Simulation summary

According to DFT (r2SCAN), the (11-20) BiSr2I surface in #166 (9.7 Å film) has an ionization energy of 3.72 eV.
At the vdW-DF-C09 level, a lead atom occupying a silver lattice site (site 3 of 4) in In6Ag4Au5 in #8 (1 in 12) shows a density of states within about 0.4 eV of the Fermi level of 0.346 states/eV per atom.
At the r2SCAN+D3(BJ)-ATM level, LaIBr in #11 shows a density of states within about 0.4 eV of the Fermi level of 0.655 states/eV per atom.
According to WC, V9W in P21/m has a density of states within about 0.4 eV of the Fermi level of 1.500 states/eV per atom.
At the r2SCAN+SOC level, the (110) GaCuY2 surface in #225 (9.9 Å film) shows a surface energy of 1.16 J/m2.
At the DFT (r2SCAN) level, AlCoIrMn in #216 shows a lowest optical phonon at the zone centre (negative if imaginary) of 185.6 cm⁻¹.
According to vdW-DF3-opt1, the (100) SnPtRuSc surface in #119 (6.4 Å film) has a density of states within about 0.2 eV of the Fermi level of 0.726 states/eV per atom.
At the DFT (r2SCAN) level, P substituting for Si (site 1 of 3) in SiO2 in C2/m (1 in 12) shows a net spin moment of the cell of 1 μB and a largest spin moment on one atom of 0.128 μB.
According to hybrid DFT (HSE06), InScN2 in #47 has a calculated widest gap near the Fermi level of 2.293 eV and a calculated gap between filled and empty levels of 2.293 eV.
According to WC, the (10-10) Y3As2Bi surface in #164 (10.7 Å film) (remark: doubtful: it includes the strain energy of another functional's geometry) has a surface energy of 1.59 J/m2.
At the DFT (r2SCAN) level, Ga2AsSb in Cm shows a lattice constant a of 7.234 Å, a lattice constant b of 4.179 Å and a lattice constant c of 27.42 Å.
At the hybrid DFT (HSE06) level, the (001) Ag2BaGeS4 surface in #23 (11.9 Å film) shows a calculated band gap of 2.32 eV. Experiment gives bulk Ag2BaGeS4 (I-42m) a band gap of 2.02 eV (powder, UV-Vis-NIR diffuse reflectance).
At the HSE06+D3(BJ) level, a tellurium atom occupying a selenium lattice site (next to 3 Mo) in Mo3NbS4Se4 in #25 (1 in 8) (remark: doubtful: it includes the strain energy of another functional's geometry) shows a substitution energy of 0.64 eV.
According to r2SCAN+D3(BJ), a 2D form of N2SI2 in #14 (1 layer) has a mean electron effective mass of 1.31 m_e.
According to DFT (LDA), Sn4Rh in #125 has a density of states within about 0.2 eV of the Fermi level of 0.385 states/eV per atom.
According to DFT (r2SCAN), the (010) AlScY2N4 surface in #12 (8.1 Å film) has an electron affinity of 2.15 eV.